Computed values

Compound & Symmetry & System & Theory & Remark & Result & expt. \\
\hline
Pb$_{2}$GeTeSe$_{2}$ & P3m1 & (11-20)-oriented surface & DFT-r2SCAN & on (11−20), next to Ge and Pb & kinetic barrier to dissociative adsorption of H$_{2}$ gas with the r2SCAN meta-GGA 1.135 eV; adsorption energy ΔE$_{ads}$ of H$_{2}$ dissociated into neighboring fragments, calculated with r2SCAN 0.97 eV; r2SCAN saddle-point energy for H$_{2}$ dissociation 1.13 eV & - \\
B2 RuHf & Pm-3m & - & DFT-r2SCAN & - & formation enthalpy -0.86 eV/atom & formation enthalpy = -183.6 kJ/mol (calorimetry) \\
MgAg$_{2}$GeSe$_{4}$ & I-4 & - & DFT-r2SCAN & - & shear modulus 14 GPa; E 39 GPa & - \\
Co$_{4}$CaCsP$_{4}$ & P4/mmm & - & DFT-r2SCAN & - & shear modulus 38 GPa; E 96 GPa & - \\
TaNbO4 & C2/m & - & DFT-HSE06 & - & calculated bandgap 0.93 eV & - \\
DyBi2O4Br & P4/mmm & - & DFT-HSE06 & 4f levels left out & calculated bandgap 2.30 eV & - \\
NdPdCd & P-62m & - & DFT-r2SCAN & - & mean atomic volume 22.9 Å³ per atom & - \\
V$_{15}$Nb$_{16}$SbO$_{80}$ & Cm & - & DFT-HSE06 & - & calculated bandgap 3.33 eV & - \\
Sr$_{2}$TmTaO$_{6}$ & P2$_{1}$/c & - & DFT-r2SCAN & - & mean atomic volume 13.8 Å³ per atom & volume = 13.90 Å³/atom (diffraction) \\
Au$_{7}$K$_{4}$Ge$_{2}$ & R-3m & (0001)-oriented surface & the study of adsorption in HSE06 (starting from r2SCAN's structures) & - & HSE06 ΔE$_{ads}$(H) -0.21 eV & - \\
Bi$_{3}$Ba & Pm-3m & (3 3 1)-oriented surface & DFT-r2SCAN & - & surface energy 0.33 J m-2 & - \\
CaSnB$_{2}$O$_{6}$ & R-3 & - & r2SCAN+U & - & formation enthalpy -2.72 eV/atom & - \\